Calculated properties

We ran r2SCAN meta-GGA on Na2ZnSnS4 (I-4) and found that its formation energy is -0.99 eV/atom.
We ran r2SCAN meta-GGA on orthorhombic W₁₅CoRu₄₈ (Fmm2) and found that its volume is 14.0 Å³/atom.
When the (201) surface of LiTi3O6 (Cm) is calculated with RPBE, the adsorption energy of OH by RPBE is -1.34 eV, the adsorption energy of OOH by RPBE is 2.03 eV and the adsorption energy of OH less that of OOH by RPBE is -3.37 eV.
When a (4 1 1)-oriented surface of tetragonal Ti₂Mo₃Si₃ (I4/m) is calculated with r2SCAN meta-GGA, the work function is 4.23 eV.
We ran r2SCAN+rVV10 on monoclinic Ag₂ZnGeTe₃Se (Cm) and found that its density is 5.93 g/cm³, its energy above competing phases is 64 meV/atom and its cohesive energy is 2.98 eV/atom.
When monoclinic ScGaO₃ (C2/m) is calculated with HSE06 hybrid DFT, the calculated band gap is 5.33 eV.
When Nd3P2Te (P-3m1) is calculated with r2SCAN meta-GGA, the density is 6.20 g/cm³, the energy above competing phases is -9 meV/atom and the states at Fermi level is 0.23 per eV per atom.
Experimentally, Ca3SnO (Pm-3m) has a volume of 22.59 Å³/atom (diffraction). We ran r2SCAN+rVV10 on antiperovskite Ca3SnO (Pm-3m) and found that its volume is 22.1 Å³/atom.
When Rb2Ga2B2P4O16(OH)2 (P-1) is calculated with HSE06 hybrid DFT, the calculated band gap is 6.99 eV.
We ran HSE06 hybrid DFT on Ga12Si36C36AsN11 (Cm) and found that its calculated band gap with spin-orbit coupling is 3.29 eV.
When spinel HgAl₂S₄ is calculated with HSE06 hybrid DFT, the calculated band gap is 2.37 eV.
In experiments on BeAlSiO4(OH) (P21/c), the bulk modulus is 159 GPa (euclase, single crystal, isothermal, pressure derivative assumed 4, static compression). We ran r2SCAN meta-GGA on euclase (BeAlSiO₄(OH)) and found that its bulk modulus is 158 GPa.